Calculated properties

Ga₅N₂PAs₂ (No. 8) by LDA => V/N 16.7 Å3/atom
GeHfN₂O (No. 8) by LDA => calculated E_gap 2.15 eV
BaTa2O6 (Pbam) by HISS => calculated smallest direct gap 5.905 eV, hole effective mass mh* harmonically averaged over directions 1.647 m0, polycrystalline shear modulus in the Voigt-Reuss-Hill approximation 76.59 GPa, E_Hill 195.2 GPa, ν_VRH 0.274, longitudinal acoustic velocity (polycrystalline average) 5.543 km s⁻¹; vs lab value: BaTa2O6 (tetragonal, P4/mbm): band gap = 3.8 eV
HfWRuC (No. 187) by SevenNet-l3i5 (machine-learned potential) => polycrystalline shear modulus in the Voigt-Reuss-Hill approximation 54.04 GPa, E_Hill 151.6 GPa, elastic stiffness coefficient c11 316.0 GPa, elastic stiffness coefficient c12 190.0 GPa, elastic stiffness coefficient c13 253.3 GPa, elastic stiffness coefficient c33 348.2 GPa
Ba₃Mg₅Ge₄ (No. 215) by LDA => enthalpy of formation -0.29 eV/atom
CsScS₂ (No. 194), -4.5% uniaxial strain along [1-100], other dimensions held by HISS => calculated smallest direct gap 3.837 eV, E_strained − E_unstrained 16.36 meV atom⁻¹, uniaxial stress (+ tensile, − compressive) -4.693 GPa
MgZn₅Se₆ (No. 8) by GGA-PBEsol => orientationally averaged electronic relative permittivity εr,∞ 6.866, long-wavelength index of refraction (isotropic average) 2.620
Ca₂AuN (No. 166) by GGA-PBEsol => polycrystalline shear modulus in the Voigt-Reuss-Hill approximation 32.05 GPa, E_Hill 81.95 GPa, elastic stiffness coefficient c11 106.5 GPa, elastic stiffness coefficient c12 36.30 GPa, elastic stiffness coefficient c13 39.84 GPa
In₄BSb₅ (No. 44) by HSE => enthalpy of formation 0.00 eV/atom
Li2AgAuTiS4 (I222) by r²SCAN => lattice constant a 5.818 Å, b-axis length 5.961 Å, c-axis lattice parameter 10.80 Å, volumetric mass density 4.386 g cm⁻³, average nearest-neighbour interatomic distance 2.392 Å
Mg₃GeN (No. 221) by GGA-PBEsol => density of states within about 0.2 eV of the Fermi energy 0.560 states/eV per atom, polycrystalline shear modulus in the Voigt-Reuss-Hill approximation 43.83 GPa, E_Hill 112.1 GPa, elastic stiffness coefficient c11 117.3 GPa, elastic stiffness coefficient c12 67.96 GPa, elastic stiffness coefficient c44 64.40 GPa
Al4CS4 (Cmc21) by r²SCAN => V/N 19.8 Å3/atom
Hg₂Be₃S₄Se (No. 160) by GGA-PBEsol => lowest q = 0 optical phonon frequency ν_opt (minus sign if imaginary) 10.05 1/cm
Ge₃Si₂C (No. 119), at 5 GPa by GGA-PBEsol => density of states within about 0.2 eV of the Fermi energy 0.054 states/eV per atom
Cu₂SiSe₃ (No. 44) by LDA => density of states within about 0.2 eV of the Fermi energy 0.102 states/eV per atom
CuAgBr₂ (No. 115) by PET-OMat-S (machine-learned potential) (remark: doubtful: the cell and its end members may not have kept one structure) => ΔH_mix relative to CuBr (F4̄3m) and AgBr (F4̄3m) 7.127 meV atom⁻¹
beta-indium monoselenide (No. 194), -0.5% uniaxial strain along [11-20] by r2SCAN+D4 => V/N 29.9 Å3/atom
Li₂HfBr₆ (No. 162) by MGGAC (remark: doubtful) => conduction-band effective mass 3.08 m0
ordered Mg₀.₂₅Hg₀.₂₅Zn₀.₅Te (No. 8) by GLLB-SC => conduction-band effective mass 0.08 m0
In₂NP (No. 156) by GGA-PBEsol => lowest q = 0 optical phonon frequency ν_opt (minus sign if imaginary) 30.45 1/cm
polar orthorhombic zirconia, +1.2% shear strain between [001] and [010] by HSE => calculated smallest direct gap 5.631 eV; vs lab value: unstrained ZrO2 (monoclinic, P21/c): smallest direct gap = 5.3 eV (electron energy loss spectroscopy)
SrHg2Sn2 (I4/mmm) by PBEsol+D3(BJ) => density of states within about 0.2 eV of the Fermi energy 0.298 states/eV per atom
α-bismuth oxide, at 10 GPa by HSE => calculated E_gap 2.98 eV; vs lab value: Bi2O3 (α, monoclinic, P21/c) at ambient pressure: band gap = 2.8 eV
Sr₂Cu₂In (No. 71) by optB86b-vdW => density of states within about 0.2 eV of the Fermi energy 0.547 states/eV per atom